First-principles data

| formula | space group | case | functional | theoretical Eg (direct) [eV] | measured |
|---|---|---|---|---|---|
| La1 Nb1 O4 | Cmmm, No. 65 | on the lattice of YNbO4 | r²SCAN | 2.821 | La1 Nb1 O4 (C2/c): optical gap = 4.35 eV (from a fit that allows for excitons, at an unstated temperature, by diffuse reflectance, on a powder) |
| Te1 Zn1 | - | - | r2SCANh | 2.498 | band gap = 2.28 eV (cubic, 300 K, direct) |
| Bi1 Li2 Nb1 O6 | R-3, No. 148 | at 2 GPa | HSE06@PBE | 3.092 | - |
| Li2 O1 | Pn-3m, No. 224 | - | RPBE | 3.007 | - |
| ordered Ge1.5Si1.5N4 | R3, No. 146 | - | HSE06@PBE | 4.705 | - |
| Cd1 Pb1 Se2 | R3m, No. 160 | at 1 GPa | GGA-PBEsol | 1.572 | - |
| ordered W0.5Mo0.5Se2 | - | free-standing 2D crystal, +2.25% uniaxial strain along a shortest lattice vector, other dimensions held | HSE | 2.004 | - |
| Al1 Ga6 Sb7 | Imm2, No. 44 | - | LAK | 0.363 | - |
| Al1 B1 P2 | P-4m2, No. 115 | - | HSE | 1.444 | - |
| CdSnS2 | R3m | +0.75% uniaxial strain along [1-100] | PBE0@PBE | 1.258 | - |
| Al2 In1 N4 Sc1 | P3m1, No. 156 | -2% biaxial strain in the (10-10) plane | HSE | 2.723 | - |
| WZ GaAs | - | - | HSE | 1.283 | GaAs (zincblende, F-43m): band gap = 1.4 eV |
| Cs2Pb2Cl3I3 | P-4m2 | at 1.5 GPa | HSE | 2.466 | - |
| Cl1 K1 | - | - | PBE0 | 7.087 | band gap = 8.7 eV |
| Cd3Be3SSe5 | P3m1 | -4.5% biaxial strain in the (0001) plane | HSE06@PBE | 1.148 | - |
| Sc2CaHfO6 | R-3 | at 3 GPa | GGA-PBE | 4.601 | - |